Computed values

Calculations on Ba₂Al (space group #189) with r2SCAN+SOC yield a DOS near EF (about ±0.4 eV) of 1.139 states/eV per atom. Calculations on Ca_Cd in wurtzite cadmium selenide (1 out of 18) with r²SCAN yield a computed widest band gap in the vicinity of the Fermi level of 1.214 eV and a computed energy of the lowest unoccupied state relative to the highest occupied state of 1.214 eV. Experiment gives undoped CdSe (P63mc) a band gap of 1.74 eV (300 K). With HSE, we obtain for Rh_Ru in Y₅Ru₂O₁₂ (space group #12) (1 out of 4) a cell length a of 12.28 angstrom, a length of lattice vector b of 5.787 angstrom, a unit-cell parameter c of 7.277 angstrom, an avg. dopant–NN distance (6 neighbors) of 1.976 angstrom and a lattice volume change on a per-atom basis of 0.045 %. Calculations on Sb_Cu in CaCu₂O₃ (space group #59) (1 out of 16) with LDA (remark: doubtful: it includes the strain energy of another functional's geometry) yield a substitutional energy of 0.15 eV. Calculations on neutral As_Al (site 1 of 5) in GaAl₅As₅Sb (space group #156) (48 atoms/cell) with GGA-PBEsol (remark: doubtful) yield a net spin magnetic moment per cell of 0.159 μB and a maximum site-projected spin moment of 0.017 μB. Calculations on Pb_Sb (site 1 of 2) in Sc₈SnSb₅ (space group #82) (1 out of 10) with r²SCAN yield a substitutional energy of 1.02 eV. With PET-MAD-S 1.6 (machine-learned potential), we obtain for Sr₄SiGeF₁₆ (space group #12) an E_form of -3.75 eV per atom. Calculations on Hg_Sb in tetradymite-type Sb₂SeTe₂ (1 out of 14) with HSE06+D3(BJ) yield a computed energy of the lowest unoccupied state relative to the highest occupied state of 0.000 eV. With r2SCAN+SOC, we obtain for a (0001) film of MnIr₂Al₄ (ca. 13 Å thick, in the ordered crystal's own setting, outermost Al sites occupied by Ga) a DOS near EF (about ±0.2 eV) of 0.380 states/eV per atom, a maximum site-projected spin moment of 3.501 μB and a maximum absolute local orbital moment of 0.033 μB. Calculations on Sr2Au3Ga (space group Pmm2) with GGA-PBEsol yield a DOS near EF (about ±0.4 eV) of 0.514 states/eV per atom. Calculations on Fr₄Zn₂Cd₂SbAs₃ (space group #44) with PET-MAD-S 1.6 (machine-learned potential) yield an E_form of -0.45 eV per atom. Calculations on Ni_Cu in Ba₂AuCuAs₂ (space group #187) (1 out of 4) with TM yield a DOS near EF (about ±0.4 eV) of 0.253 states/eV per atom. Calculations on Ti3Pt2NiGe3 (space group Imm2) with MACE-MPA-0 (machine-learned potential) yield an incompressibility of 153 GPa. Calculations on BaSrLa₂N₂Se₂ (space group #7) with SOGGA (remark: doubtful: it includes the strain energy of another functional's geometry) yield a ΔH_mix relative to BaLaNSe (Pca21) and SrLaNSe (Pca21) of 11.99 meV per atom. With WC, we obtain for the (100) facet of HfRuPtSi₂ (space group #119) (5.9 Å slab) (remark: doubtful: it includes the strain energy of another functional's geometry) a surface energy γ of 2.38 J/m². Calculations on the (112̄0) facet of NiGeO₃ (space group #148) (9.9 Å slab) with HSE yield an EA of 4.40 eV. Calculations on neutral Nb_Mo (next to 8 Mo) in Ti₂NbMo₅ (space group #139) (32 atoms/cell) with r²SCAN yield a DOS near EF (about ±0.4 eV) of 1.017 states/eV per atom. With LDA, we obtain for KCO₂H (space group #63) an E_form of -1.51 eV per atom. Experiment gives it a formation enthalpy of -679.7 kJ/mol (298.15 K, critically evaluated thermochemical data). Calculations on neutral V_Ga (site 2 of 3) in InGa₃As₄ (space group #156) (pure-element reservoirs, 32-atom supercell) with GGA-PBEsol (remark: doubtful) yield an E_f of 3.02 eV. With HSE, we obtain for a (100) film of TiPd (thickness t ≈ 11 Å) a computed E_gap of 0.00 eV. Calculations on Zn₂PBr (space group #122) with HSE yield a computed widest band gap in the vicinity of the Fermi level of 2.738 eV and a computed energy of the lowest unoccupied state relative to the highest occupied state of 2.738 eV. Calculations on MgAg₂Sn (space group #123) with r²SCAN yield a cell length a of 4.287 angstrom and a unit-cell parameter c of 4.217 angstrom. Calculations on the (100) facet of Sc₃CAs (space group #63) (7.1 Å slab) with SOGGA yield a work function Φ of 3.10 eV. With r²SCAN, we obtain for Ca_Sn (site 2 of 2) in SnS₂ (tin disulfide) (space group #166) (1 out of 12) a net spin magnetic moment per cell of 2 μB.